First-principles data

compound  symmetry  system  theory  remark  result  lab value
SrMnSn  P4/nmm  neutral vacancy on the Sn sublattice, 24 atoms/cell  r2SCAN+rVV10  doubtful  total magnetization of the cell 0.000 μB  -
BaB2HfO6  R-3  Bi-for-Hf substitution, 1/4 substitution  mBEEF  -  total magnetization of the cell 1 μB; maximum local spin moment 0.220 μB  -
Li3PS3O  Cm  -  r²SCAN  -  harmonic average of the effective mass of holes over crystal directions 1.289 mₑ  -
Ti4CO5  P-1  Mn substituting for Ti (next to 1 C and 5 O), 1 in 12  r²SCAN  -  substitutional energy 2.69 eV  -
FeNbF6  Fm-3m  neutral vacancy on the Fe sublattice, 32 atoms per supercell, pure elements as reference  r²SCAN  doubtful: the run may have ended in a false, metastable or unconverged electronic or spin state  ΔE_f -0.62 eV  -
PuPd2Si2  I4/mmm  -  TASK  not the ground state  total magnetic moment per atom 1.09 Bohr magnetons per atom  -
chalcopyrite CdSiAs2  I-42d  Zr substituting for Cd, 1 in 8  PBEsol  -  total magnetization of the cell 1.926 μB; maximum local spin moment 0.724 μB  -
RbSrCl3  Pnma  -  PBEsol  without LO-TO splitting  maximum zone-center phonon frequency (no LO-TO splitting) 232 cm^-1  -
manganese mononitride  I4/mmm  Li-for-Mn substitution, 1/16 substitution  v2-sregTM  -  density of states N(E) averaged over approximately E_F ± 0.4 eV 0.416 states/eV per atom; spin polarization P close to the Fermi level 4.13 %; total magnetization of the cell 4.84 μB; maximum local spin moment 3.107 μB  -
Sr2Ir4SnSb3  C222  P-for-Sb substitution (5-fold site), 1/9 substitution  PBEsol  -  density of states N(E) averaged over approximately E_F ± 0.4 eV 0.564 states/eV per atom  -
(110) CsKAgSb surface  Ama2  10.2 Å thick layer  PBEsol  -  CBM depth below vacuum 1.51 eV  -
RhTeBr  C2/m  2D form, 3-layer stack  rVV10  -  CBM depth below vacuum 4.69 eV  -
AgBiOSe  P4/nmm  neutral native Ag interstitial, 32 atoms/cell  r²SCAN  -  largest displacement magnitude among host-lattice atoms 1.608 Å  -
BaPb2S3  P-3m1  neutral Pb-on-S antisite (next to 6 Pb), 24 atoms/cell  r²SCAN  -  average outward relaxation of the first-neighbor shell around the defect 0.108 Å; largest displacement magnitude among host-lattice atoms 0.115 Å  -
Ti2Pd3  C2/m  Cd-for-Ti substitution, 1/12 substitution  PET-OMat-S (machine-learned potential)  -  substitutional energy 0.56 eV  -
(11-20) InSbSnS surface  R3m  9.5 Å thick layer  HISS+SOC  -  theoretical smallest valence-to-conduction band gap at the same k-point 1.313 eV  -
Pd14ZnAs  Amm2  Cu-for-Pd substitution (site 1 of 7), 1/28 substitution  r²SCAN  -  a 8.916 Å; lattice parameter b 5.768 Å; cell length c 9.216 Å; average bond length at the dopant site (12 nearest neighbors) 2.772 Å; volume change per atom -0.665 %  -
CoNiB2  Pmc21  -  RPA@r2SCAN  -  mixing energy relative to CoB and NiB in the Pnma structure 3.245 meV atom⁻¹  -
KAlS2  C2/c  -  HSE06  -  theoretical smallest valence-to-conduction band gap at the same k-point 4.518 eV  -
Hf2SnGeO8  P2/m  neutral interstitial H, 24 atoms per supercell, pure elements as reference  rev-vdW-DF2  doubtful: it includes the strain energy of another functional's geometry  ΔE_f 1.01 eV  -
CuCd6InO8  P-42m  neutral vacancy on the Cd sublattice (site 3 of 3), 32 atoms/cell  LDA  -  density of states N(E) averaged over approximately E_F ± 0.4 eV 0.276 states/eV per atom; spin polarization P close to the Fermi level -51.88 %; total magnetization of the cell 2.156 μB; maximum local spin moment 0.553 μB  -
(110) RuNi4Ga5 surface  P4/mmm  6.2 Å thick layer  HSE06  -  density of states N(E) averaged over approximately E_F ± 0.2 eV 0.371 states/eV per atom  -
HfPtGe  P-62m  -  HSE06  -  density of states N(E) averaged over approximately E_F ± 0.2 eV 0.264 states/eV per atom  -
scheelite-type barium molybdate  -  -  r²SCAN  -  theoretical bandgap 4.46 eV  band gap = 4.43 eV (Urbach fit of absorption edge)